Simulation summary

Calculations on the gallium aluminum nitride GaAl2N3 (I4/mmm) ([100] axis strained uniaxially by +2%) with revTPSS yield a strain energy per atom of 4.837 meV/atom and a uniaxial tensile stress (negative in compression) of 8.922 GPa.
With PET-OMAD-S (machine-learned potential), we obtain for Al3PN2 (I-4m2) (remark: without LO-TO splitting) an ω_max(Γ) of 635 cm^-1.
With PBE0@PBE, we obtain for CaCN2 (R-3m) a calculated band gap E_g of 5.60 eV.
When NbTa (alloy, Im-3m) is measured, the electron–phonon coupling constant is 0.78 (by McMillan's formula, from measured Tc and Debye temperature). With r2SCAN, we obtain for ordered Ta0.5Nb0.5 (Pm-3m) a λ_ep of 1.225 and an electron mean free path at 300 K of 2.850 nm.
With LDA (VWN), we obtain for rock-salt LaSb (Fm-3m) a DOS within ~0.2 eV of E_F of 0.149 states/eV per atom.
With PBE, we obtain for Hf3NbB8 (P6/mmm) a calculated band gap E_g of 0.00 eV.
Calculations on ZrTi2C3 (I4/mmm) with r2SCAN (remark: doubtful) yield a Drude ħω_p (rms average over x, y and z) of 2.949 eV and a basal-plane Drude plasma energy ħω_p of 2.795 eV.
Experimentally, unstrained SrS (Fm-3m) has a band gap of 4.32 eV (an indirect gap, at an unstated temperature). Calculations on rock-salt SrS (ε_biax = +3.6% in the (001) plane, all other strains zero) with PBE0@PBE yield a calculated band gap E_g of 4.25 eV.
When FeS2 (Pa-3) at ambient pressure is measured, the C11 is 381.8 GPa (single crystal, 300 K). When FeS2 (pyrite, Pa-3) at ambient pressure is measured, the shear modulus is 132.5 GPa, the Young's modulus is 299.9 GPa, the C12 is 31 GPa (single crystal, 298 K) and the C44 is 105 GPa (single crystal). Calculations on pyrite FeS2 (Pa-3) (at 10 GPa) with PBEsol yield a VRH shear modulus G of 171.0 GPa, a VRH-averaged elastic modulus E of 410.8 GPa, an elastic stiffness coefficient c11 of 540.5 GPa, an elastic stiffness coefficient c12 of 73.20 GPa and an elastic stiffness coefficient c44 of 138.5 GPa.
Experiment gives unstrained GaSb (zincblende, F-43m) a Debye temperature of 266 K (300 K). With PBEsol, we obtain for the gallium antimonide GaSb ([001] axis strained uniaxially by +3%) a θ_D^el of 251.8 K.
Calculations on hcp Mg (P63/mmc) (-3% biaxial strain in the (0001) plane) with PBEsol yield a DOS within ~0.2 eV of E_F of 0.397 states/eV per atom, a ⟨v_F⟩ of 9.713 10⁵ m/s, a Drude ħω_p (rms average over x, y and z) of 7.760 eV, a basal-plane Drude plasma energy ħω_p of 7.270 eV, a free-carrier plasma energy in the c direction of 8.656 eV and a direction-averaged ρλ of 9.505 10⁻¹⁶ Ω m².
With PBEsol, we obtain for ordered Al0.75Ga0.25N (P-4m2) an atomic volume of 10.7 A^3/atom.
With PBEsol, we obtain for Li4SeS (P4/mmm) a speed of sound (shear waves, polycrystal) of 3.562 km/s and a θ_D^el of 461.6 K.
With r2SCAN, we obtain for α-Ca a DOS within ~0.2 eV of E_F of 1.162 states/eV per atom, a Drude ħω_p (rms average over x, y and z) of 4.641 eV and a direction-averaged ρλ of 12.75 10⁻¹⁶ Ω m².
When TiO2 (I41/amd) is measured, the volume is 11.17 Å³/atom (diffraction). Calculations on anatase (TiO2) with MACE-MPA-0 (machine-learned potential) yield an atomic volume of 11.8 A^3/atom.
In experiments on ZnO (P63mc) at ambient pressure, the hole mass is 0.59 m_e (overall value). Calculations on zinc-blende ZnO (P = 12 GPa) with revPBE+D3(BJ) yield a direction-averaged hole mass m_h (harmonic mean) of 0.452 m_e.